Formula & Symmetry & Method & Volume [Å³ per atom] & measured \\
\hline
L21 SnNi$_{2}$Mn & - & PBEsol & 13 & volume = 13.85 Å³/atom (diffraction) \\
tetragonal LaC2 & I4/mmm & PET-OMat-S (machine-learned potential) & 17 & volume = 16.95 Å³/atom (diffraction) \\
SnP & P-3m1 & PBE & 26 & - \\
β-InSe & - & PET-OMat-S+D3(BJ) (machine-learned potential) & 30 & - \\
monoclinic NiMo$_{2}$TiGe$_{8}$ & Pm & vdW-DF & 17 & - \\
monoclinic W$_{2}$NbTaS$_{2}$O$_{6}$ & Cm & PBEsol & 13 & - \\
rhombohedral Fe$_{3}$Y & R$\bar{3}$m & PBE & 15 & - \\
monoclinic SnHfGeSi$_{3}$N$_{8}$ & Pm & PBE & 13 & - \\
Sr2TiSnO6 & P4/mmm & PBE & 13 & - \\
rhombohedral AlNi & R$\bar{3}$m & PET-OMat-S (machine-learned potential) & 12 & AlNi (Pm-3m): volume = 11.96 Å³/atom (diffraction) \\
tetragonal HfO$_{2}$ & P4$_{2}$/nmc & SevenNet-l3i5+D3(BJ) (machine-learned potential) & 11 & HfO2 (P21/c): volume = 11.53 Å³/atom (diffraction) \\
orthorhombic TiO$_{2}$ & Pnma & PBE & 17 & TiO2 (P42/mnm): volume = 10.39 Å³/atom (diffraction) \\
chalcopyrite AlCuSe$_{2}$ & - & PET-OMAD-S (machine-learned potential) & 21 & volume = 21.54 Å³/atom (diffraction) \\
orthorhombic Hf$_{2}$CSi & Pmn2$_{1}$ & PET-MAD-S 1.6 (machine-learned potential) & 16 & - \\
monoclinic InAl$_{5}$P$_{3}$As$_{3}$ & Pm & PBEsol & 22 & - \\
hexagonal diamond Sn & - & PBEsol & 35 & Sn (I41/amd): volume = 27.05 Å³/atom (diffraction) \\
orthorhombic NbTa$_{2}$N$_{5}$ & Cmc2$_{1}$ & PBEsol & 13 & - \\
monoclinic Pt$_{2}$TiS$_{2}$Se$_{4}$ & Cm & PBE+D3(BJ) & 20 & - \\
tetragonal B$_{2}$SbP & P$\bar{4}$m2 & LDA & 14 & - \\
monoclinic Zn$_{2}$HgCd$_{2}$Se$_{4}$S & Cm & PET-OMAD-S (machine-learned potential) & 25 & - \\
orthorhombic FeSc$_{3}$Y$_{3}$P$_{2}$ & Amm2 & r²SCAN & 21 & - \\
trigonal Al$_{2}$Ga$_{2}$Sb$_{3}$P & P3m1 & PET-OMAD-S (machine-learned potential) & 26 & - \\
rock-salt SrO & - & SevenNet-0 (machine-learned potential) & 18 & volume = 17.19 Å³/atom (298 K, diffraction) \\
tetragonal Ni$_{2}$Pt$_{3}$Co & P4/mmm & PBEsol & 13 & - \\